Calculated properties

## hexagonal tantalum nitride (P6_3/mmc, #194)
r²SCAN+rVV10 results
volume: 10.7 Å³ per atom
experimental value: volume 9.89 Å³/atom (diffraction)

## hexagonal scandium oxysulfide (P6_3/mmc, #194), [1-100] axis strained uniaxially by +1%
PET-OMAD-S (machine-learned potential) results
volume: 13.3 Å³ per atom
experimental value: unstrained Sc2O2S (P63/mmc): volume 13.43 Å³/atom (diffraction)

## orthorhombic titanium dioxide (Pnma, #62)
Buckingham (force field) results
remark: doubtful: it relaxed to a cell whose proportions differ from the given one's by over 8%
volume: 17.2 Å³ per atom
experimental value: TiO2 (P42/mnm): volume 10.39 Å³/atom (diffraction)

## rhombohedral La4Y2O9 (R3, #146), +0.5% isotropic strain within the (0001) plane
MACE-MPA-0 (machine-learned potential) results
volume: 15.8 Å³ per atom

## tetragonal TaGe (I4_1md, #109)
DFT (PBE) results
volume: 18.1 Å³ per atom

## Bi2InSbTe6 (R3m), +1.2% biaxial strain in the (0001) plane
PBE+D3(BJ) results
volume: 32.5 Å³ per atom

## hexagonal Ta5Si3 (P63/mcm)
DFT (PBEsol) results
volume: 15.8 Å³ per atom
experimental value: Ta5Si3 (I4/mcm): volume 15.44 Å³/atom (diffraction)

## BaMn2As2 (I4/mmm)
DFT (PBEsol) results
volume: 20.9 Å³ per atom

## NbWTe4 (P-6m2)
rev-vdW-DF2 results
volume: 26.0 Å³ per atom

## HfTa2W2C5 (Imm2)
DFT (PBEsol) results
volume: 10.9 Å³ per atom

## tetragonal VWO5 (I4mm, #107), at 2.5 GPa
DFT (PBEsol) results
volume: 16.2 Å³ per atom

## tetragonal Mn2ReCSn (P4/mmm, #123), +0.5% isotropic strain within the (001) plane
DFT (PBEsol) results
volume: 12.5 Å³ per atom

## WNb3C2N2 (Pm)
DFT (PBEsol) results
volume: 10.7 Å³ per atom

## orthorhombic Cd3Se2S (Imm2, #44)
DFT (LDA) results
volume: 26.3 Å³ per atom

## monoclinic Cs2Mn2ZnO4 (C2/c, #15)
PBE+U results
volume: 18.4 Å³ per atom

## orthorhombic MnSiO4 (Cmmm, #65), +0.5% isotropic strain within the (001) plane
DFT (PBE) results
volume: 8.8 Å³ per atom